DFT results

According to r2SCAN meta-GGA, CdHgS2 (Pmc21) (1 + 1 superlattice) has a mass density of 6.062 g/cm3, a mean NN distance of 2.552 Å, a lattice parameter along the a axis of 4.188 Å, a lattice constant b of 7.235 Å, a c-axis lattice parameter of 6.819 Å and a mean nearest-neighbour (NN) distance of cadmium for a coordination number of 4 of 2.548 Å. At the DFT (PBEsol) level, CsLuSeS (#11) (2/2 superlattice) shows a V/N of 28.4 A^3/atom. At the DFT-LDA level, 2H-copper gallium oxide shows a formation energy per atom of -1.54 eV per atom. According to DFT (PBE), NbMoSSeTe2 (#156) (2/2 superlattice) has a theoretical E_gap of 0.00 eV. According to DFT (PBE), ZrTaGe2Si2 (#3) (2/2 superlattice) has a mean nearest-neighbour (NN) distance of zirconium for a coordination number of 14 of 2.989 Å and a mean nearest-neighbour (NN) distance of tantalum for a coordination number of 14 of 2.970 Å. At the r2SCAN meta-GGA level, CuAu-I-type Ga2SbAs (1/1 superlattice) shows a Debye temperature ΘD from the average sound velocity of 302.4 K. According to rev-vdW-DF2, a nanosheet of cobalt ditelluride (CoTe2) has a DOS within ~0.2 eV of EF of 0.608 states/eV per atom. At the PET-OMat-S (machine-learned potential) level, Ti2Ta2CN (#35) (2/2 superlattice) shows a compression modulus of 220 GPa. According to DFT-LDA, a sheet of SbGaSe2S (two layers, turned 180°, Se over S) (remark: doubtful) has an ionization potential of 5.35 eV. At the PBE+D3 level, a nanosheet of indium monoselenide (InSe) (bilayer, 180° twist, Se above a hollow site) shows an ionization potential of 5.67 eV. According to PET-OMat-S (machine-learned potential), TiCo2Al (#123) has a formation energy per atom of -0.54 eV per atom. Experiment gives TiCo2Al (Fm-3m) a formation enthalpy of -220 kJ/mol (powder, 298 K, high-temperature direct synthesis calorimetry). According to DFT (PBEsol), Ti2PdZn (#123) has a DOS within ~0.4 eV of EF of 1.092 states/eV per atom. At the HSE06 hybrid DFT level, a nanosheet of boron phosphide (BP) shows a theoretical minimum direct band gap of 1.345 eV. At the PBE+D3(BJ) level, Re4S2Se5Te (#156) shows a V/N of 18.8 A^3/atom. According to DFT-LDA, a sheet of ZrS2 (two layers, parallel, S over a deeper S) has an electron affinity (EA) of 5.61 eV. At the rSCAN level, SnGeSi4 (#119) (1/1 superlattice) shows a formation energy per atom of 0.10 eV per atom.